DFT results

| Compound | Space group | Case | Method | Electron affinity χ [eV] | observed |
|---|---|---|---|---|---|
| Bi3GaO6(010) slab | No. 36 | 2 O termination above O, from the bulk band edges | HSE06 | 3.0 | - |
| BaZn(BO3)F(11-20) slab | No. 174 | O termination above O and BaZnBF, from the bulk band edges | r2SCAN | 2.4 | - |
| Ag2MgGeTe4(110) slab | No. 121 | Te termination above 2 Ag, from the bulk band edges | HSE06 | 5.1 | - |
| Sr5Sb3F(112) slab | No. 140 | a half-occupied layer of Sr2F2 termination above Sr, from the bulk band edges | r2SCAN+rVV10 | 1.6 | - |
| cuprous chromite(11-20) slab | No. 166 | CuCrO2 termination above CuCrO2, from the bulk band edges | r2SCAN+U | 2.6 | - |
| LiMnFeF6(10-10) slab | No. 150 | a half-occupied layer of F termination above a half-occupied layer of F and F, from the bulk band edges | HSE06 | 5.1 | - |
| SrB4S7(010) slab | No. 31 | 2 S termination above SrB2S, from the bulk band edges | r2SCAN | 2.6 | - |
| Rb2Nb6VCl18(10-11) slab | No. 148 | Cl termination above V, from the bulk band edges | r2SCAN+U | 4.4 | - |
| C2H3KS3(101) slab | No. 14 | H termination above H (out of CH), CH (out of KCHS), S, S, KS (out of KCHS), C (out of CH) and H, from the bulk band edges | HSE06 | 2.5 | - |
| calcium nitride bromide(10-11) slab | No. 166 | a half-occupied layer of Br termination above Ca, from the bulk band edges | HSE06 | 1.6 | - |
| double perovskite Sr2CdWO6(010) slab | No. 14 | O termination above O, from the bulk band edges | HSE06 | 2.5 | - |
| Zn2MoO4(SeO3) | No. 4 | (001)-oriented surface, ZnO termination above O, from the bulk band edges | HSE06 | 3.4 | - |
| Y3Au3Sb4(211) slab | No. 220 | Sb termination above Y, from the bulk band edges | HSE06 | 3.6 | - |
| rock-salt sodium bromide(100) slab | No. 225 | NaBr termination above NaBr, from the bulk band edges | r2SCAN+rVV10 | 1.6 | NaBr (Fm-3m): electron affinity 0.4 eV (experimental parameter quoted from the review by Poole et al.) |
| AsPO5(010) slab | No. 19 | O termination above O and As, from the bulk band edges | HSE06 | 6.6 | - |
| Cu2FeSiSe4(001) slab | No. 121 | a half-occupied layer of Cu termination above 2 Se, from the bulk band edges | HSE06 | 3.3 | - |